formula  space group  method  net magnetic moment [μB/atom]  measured
Ba2Sb  Cmcm  r²SCAN+rVV10  0.30  -
Cd2MnP2O8  P-1  r²SCAN+U  0.38  -
Mn5Sb4  I4/m  r²SCAN  1.23  -
FeCa2N2  C2/m  r²SCAN  0.00  -
NiLi6O4  Pmmn  r²SCAN+U  0.00  -
SrCuPuO5  C2/c  r²SCAN  0.12  -
CsPuHCl6  P1  r²SCAN+U  0.44  -
Ga2Sr3Ba  Pmc2_1  r²SCAN  0.00  -
AlVNb6  Pm-3  r²SCAN  0.15  -
Rb4CuCo2O7  P-1  r²SCAN+U  0.00  -
Mn8TiZr3  P1  r²SCAN  0.00  -
Cr2La2RaO7  I4/mmm  r²SCAN+U  0.00  -
HfCr2TlO8  P2/c  r²SCAN+U  0.08  -
AlPuSiH  P-6m2  r²SCAN  0.00  -
Al2PtIrNi2Mn2  P-4m2  r²SCAN  1.22  -
Heusler TiCo2Ge  -  r²SCAN  0.50  net moment 0.497 μB/atom (roughly, at 2 K, by SQUID magnetometry, on a polycrystal)
TlNiB2O6  R-3  r²SCAN+U  0.10  -
PbFCl-type europium fluorobromide  P4/nmm  r²SCAN  2.33  -
CrAg2O2  P-3m1  r²SCAN+U  0.57  -
Ga2Ca6Sb  Immm  r²SCAN  0.12  -
NpAg2I8  C2/m  r²SCAN+rVV10  0.00  -
IrUGe  Pnma  r²SCAN  0.00  -
Ni3Mn2Ge  R-3m  r²SCAN  0.00  -
CoAlIrO6  P-31c  r²SCAN+U  0.00  -